compound & symmetry & case & functional & remark & result & measured \\
\hline
Mo-Fe-Ni compound MoFeNi₂ & Pmmm & - & PBEsol & - & atomic volume 11.7 Å^3/atom & - \\
hexagonal Laves phase TiFe₂ & - & biaxially strained by -0.8% in the (0001) plane & r2SCAN & doubtful & density of states N(E) averaged over approximately EF ± 0.4 eV 0.734 states/eV per atom; spin polarisation in the vicinity of the Fermi level -10.02 %; maximum local spin moment 2.027 μ_B & TiFe2 (P63/mmc): ordered moment = 1.4 μB (for Fe, the largest, on the 6h site, at 4 K) \\
Ag-Cu-Al compound Ag₄Cu₃Al & Pmm2 & biaxially strained by +1% in the (100) plane & EAM (force field) & - & atomic volume 15.5 Å^3/atom & - \\
anatase-type SnO2 & I41/amd & - & PBE0 & - & calculated E_gap 4.25 eV & SnO2 (phase not stated): band gap = 3.5 eV (approximate value, undoped n-type) \\